DFT results

GGA-PBEsol predicts that a carbon-for-nitrogen substitution in orthorhombic Si$_{2}$N$_{2}$O (Cmc2$_{1}$, orthorhombic) (1 in 12) has a cell length a of 8.938 Å, a b lattice parameter of 5.549 Å, a cell length c of 4.904 Å, a mean dopant–neighbour distance over the 3 closest atoms of 1.812 Å and a per-atom volume change ΔV/V$_{0}$ of 1.437 %. GGA-PBE predicts that a sulfur-for-arsenic substitution in cubic PtAs$_{2}$ (Pa-3, cubic) (6.25% S) has a cell length a of 6.059 Å, a mean dopant–neighbour distance over the 4 closest atoms of 2.495 Å and a per-atom volume change ΔV/V$_{0}$ of 0.051 %. GGA-PBEsol predicts that trigonal ordered Mg$_{0.5}$Zn$_{0.5}$O (P3m1, trigonal) has a cell length a of 3.265 Å and a cell length c of 5.124 Å. GGA-PBEsol predicts that L10 TiGa has a cell length a of 2.785 Å, a cell length c of 3.922 Å, a ρ$_{calc}$ of 6.420 g/cc, a mean nearest-neighbour (NN) spacing of 2.779 Å and a minimum distance between any two atoms of 2.779 Å. GGA-PBEsol predicts that Sc2InAl2N5 (C2/m) has a cell length a of 5.328 Å, a b lattice parameter of 3.078 Å, a cell length c of 12.71 Å, a ρ$_{calc}$ of 5.292 g/cc, a mean nearest-neighbour (NN) spacing of 2.147 Å and an average distance d$_{avg}$ from Al to the 6 nearest atoms of 2.096 Å. GGA-PBEsol predicts that a lead-for-lithium substitution (3-fold site) in rhombohedral Li$_{2}$CdZnF$_{6}$ (R3, rhombohedral) (1 in 8) has a cell length a of 5.443 Å, a cell length c of 14.03 Å, a mean dopant–neighbour distance over the 3 closest atoms of 2.340 Å and a per-atom volume change ΔV/V$_{0}$ of 7.976 %. r2SCAN+D3(BJ) gives an arsenic-for-tellurium substitution (site 4 of 6) in rhombohedral Bi$_{3}$SbTe$_{6}$ (R3m, rhombohedral) (5.56% As) a cell length a of 4.343 Å, a cell length c of 61.94 Å, a mean dopant–neighbour distance over the 3 closest atoms of 2.819 Å and a per-atom volume change ΔV/V$_{0}$ of -2.129 %. Measurements on unstrained CaAl2Si2 (trigonal CaAl2Si2-type, P-3m1) find a = 4.137, c = 7.131 Å (298 K, single crystal X-ray diffraction). GGA-PBE gives CaAl2Si2 (P-3m1) (under +1% of biaxial strain in the (0001) plane) a cell length a of 4.199 Å and a cell length c of 7.032 Å. When TaSi2 (P6222) is measured, a = 4.782, c = 6.569 Å (CrSi2 type, hexagonal) and the density is 9.1 g/cm³ (C40). GGA-PBEsol predicts that hexagonal TaSi$_{2}$ has a cell length a of 4.765 Å, a cell length c of 6.555 Å, a ρ$_{calc}$ of 9.165 g/cc, a mean nearest-neighbour (NN) spacing of 2.566 Å and a minimum distance between any two atoms of 2.550 Å. GGA-PBEsol predicts that Hf5ZrCN5 (P1) has a cell length a of 3.204 Å, a b lattice parameter of 5.550 Å and a cell length c of 8.472 Å. r²SCAN gives a manganese-for-ruthenium substitution in hexagonal ReRuB$_{4}$ (P-6m2, hexagonal) (1 in 4) a cell length a of 2.893 Å, a cell length c of 7.321 Å, a mean dopant–neighbour distance over the 8 closest atoms of 2.165 Å and a per-atom volume change ΔV/V$_{0}$ of -1.584 %. r²SCAN predicts that TiVCN (P4/mmm) has a cell length a of 2.956 Å and a cell length c of 4.242 Å. GGA-PBEsol gives Mg2ZnO3 (P-3m1) a cell length a of 2.996 Å and a cell length c of 7.307 Å. Measurements on MgCl2 (P-3m1) find a = 3.641, c = 5.927 Å (diffraction). Measurements on MgCl2 (R-3m) find a density of 2.4 g/cm³. rVV10 predicts that CdI2-type MgCl$_{2}$ has a cell length a of 3.657 Å, a cell length c of 5.786 Å, a ρ$_{calc}$ of 2.360 g/cc, a mean nearest-neighbour (NN) spacing of 2.522 Å and an average interlayer distance d of 5.786 Å. PBE+D3(BJ) gives a chlorine-for-selenium substitution (site 1 of 4) in trigonal HfSSe (P3m1, trigonal) (25% Cl) a cell length a of 3.626 Å, a cell length c of 23.65 Å, a mean dopant–neighbour distance over the 3 closest atoms of 2.644 Å and a per-atom volume change ΔV/V$_{0}$ of -2.124 %. GGA-PBEsol gives a two-dimensional (2D) nanosheet of GeCrTe$_{3}$ a cell length a of 6.777 Å, a mean nearest-neighbour (NN) spacing of 2.582 Å, a thickness d from the bottommost to the topmost atom of 3.399 Å and an average distance d$_{avg}$ from Ge to the 4 nearest atoms of 2.546 Å. GGA-PBE gives tetragonal CsHgF$_{3}$ (P4/mmm, tetragonal) (under +2% of biaxial strain in the (001) plane) a cell length a of 4.766 Å and a cell length c of 4.588 Å. PBE+D3(BJ) predicts that trigonal ZrSn$_{2}$S$_{5}$Se (P3m1, trigonal) has a cell length a of 3.685 Å and a cell length c of 17.46 Å. LDA gives an iodine-for-sulfur substitution (site 1 of 5) in rhombohedral ordered Mg$_{0.2}$Zn$_{0.8}$S (R3m, rhombohedral) (5% I) a cell length a of 3.813 Å, a cell length c of 47.06 Å, a mean dopant–neighbour distance over the 4 closest atoms of 2.868 Å and a per-atom volume change ΔV/V$_{0}$ of 2.514 %. Experimentally, LaCu2 (P6/mmm) has a = 4.346, c = 3.807 Å (AlB2 type, X-ray powder diffraction). GGA-PBEsol predicts that hexagonal LaCu$_{2}$ (P6/mmm, hexagonal) has a cell length a of 4.267 Å and a cell length c of 3.744 Å. Measurements on Ti2AlN (P63/mmc) find a = 2.99, c = 13.61 Å. GGA-PBE predicts that Ti$_{2}$AlN MAX phase has a cell length a of 2.994 Å and a cell length c of 13.63 Å. GGA-PBE predicts that an oxygen-for-nitrogen substitution (next to 2 Ti and 4 Zr) in orthorhombic ZrTiN (Cmmm, orthorhombic) (25% O) has a cell length a of 7.037 Å, a b lattice parameter of 7.687 Å, a cell length c of 3.163 Å, a mean dopant–neighbour distance over the 6 closest atoms of 2.230 Å and a per-atom volume change ΔV/V$_{0}$ of -0.128 %. GGA-PBEsol gives HfTeF2 (P4/mmm) a cell length a of 4.133 Å and a cell length c of 5.474 Å. GGA-PBEsol predicts that S substituting for P (5-fold site) in Sn3N2P2 (P21/m) (1 in 8) has a cell length a of 8.237 Å, a b lattice parameter of 3.933 Å, a cell length c of 9.374 Å, a mean dopant–neighbour distance over the 5 closest atoms of 2.774 Å and a per-atom volume change ΔV/V$_{0}$ of 1.157 %.